{"compound": "orthorhombic Ta3WTe2", "space_group": "Pmma", "method": "r²SCAN+rVV10", "magnetic moment per atom [μB/atom]": 0.00}
{"compound": "AgGaGeSe4", "space_group": "I-4", "expt.": "Ag0.5Ga0.5Ge0.5Se2 (alloy, I-42d): band gap = 1.85 eV (optical absorption); AgGaGeSe4 (tetragonal, I-42d): density = 5.389 g/cm³ (calculated from X-ray cell)", "method": "r²SCANh", "computed minimum vertical gap between the valence and conduction bands [eV]": 2.39, "ρ_calc [g cm⁻³]": 5.17, "energy above the convex hull of competing phases [meV atom⁻¹]": 0}
{"compound": "monoclinic Au12Se2S5", "space_group": "P2", "method": "r²SCAN+D4", "magnetic moment per atom [μB/atom]": 0.00}
{"compound": "triclinic La4Fe3O12", "space_group": "P-1", "method": "r²SCAN+U", "volume [Å³ per atom]": 12.5}
{"compound": "orthorhombic Rb2MnO3", "space_group": "Cmcm", "method": "r²SCAN+U", "volume [Å³ per atom]": 16.8}
{"compound": "cubic ZrF3", "space_group": "Pm-3m", "expt.": "ZrF3 (phase not stated): density = 4.26 g/cm³", "method": "PBE", "ρ_calc [g cm⁻³]": 3.22, "energy above the convex hull of competing phases [meV atom⁻¹]": 132, "atomization energy per atom [eV per atom]": 5.76, "electronic density of states at the Fermi level N(E_F) [per eV per atom]": 0.48}
{"compound": "monoclinic Na3Fe2PdO6", "space_group": "C2/m", "method": "r²SCAN+U", "ρ_calc [g cm⁻³]": 4.86, "energy above the convex hull of competing phases [meV atom⁻¹]": 44}
{"compound": "orthorhombic LaMn2CAs", "space_group": "Cmcm", "method": "r²SCAN", "E_form [eV per atom]": -0.59}
{"compound": "orthorhombic Cs2FeSnF6", "space_group": "Immm", "method": "r²SCAN+U", "E_form [eV per atom]": -2.68}
{"compound": "orthorhombic Ti7Rh2B10", "space_group": "Cmmm", "method": "PBE", "E_form [eV per atom]": -0.99}
{"compound": "cubic MnFeRuSi", "space_group": "F-43m", "method": "r²SCAN+rVV10", "maximum local moment m_max [Bohr magnetons]": 3.04, "magnetization [T]": 0.00, "modulus of the electron spin polarization P(E_F) [%]": 0.0, "energy advantage of parallel spin alignment over the best alternative arrangement [meV per magnetic atom]": -84}
{"compound": "tetragonal Ag2NiVS4", "space_group": "P-42c", "method": "r²SCAN", "maximum local moment m_max [Bohr magnetons]": 0.82, "magnetization [T]": 0.06, "energy advantage of parallel spin alignment over the best alternative arrangement [meV per magnetic atom]": -43}
{"compound": "BaBi2O4Cl", "space_group": "Cmmm", "method": "r²SCAN+rVV10", "maximum local moment m_max [Bohr magnetons]": 0.25, "modulus of the electron spin polarization P(E_F) [%]": 0.0}
{"compound": "tetragonal CeB3C", "space_group": "P4/mbm", "method": "PBE", "ρ_calc [g cm⁻³]": 6.25, "energy above the convex hull of competing phases [meV atom⁻¹]": 119, "atomization energy per atom [eV per atom]": 6.60, "electronic density of states at the Fermi level N(E_F) [per eV per atom]": 0.70}
{"compound": "rock-salt NaF", "space_group": "Fm-3m", "expt.": "band gap = 11.6 eV (NaCl structure)", "method": "an optimally tuned hybrid", "computed energy band gap [eV]": 12.37}
{"compound": "tetragonal YCr4Fe8", "space_group": "I4/mmm", "method": "PBEsol", "E_form [eV per atom]": -0.01}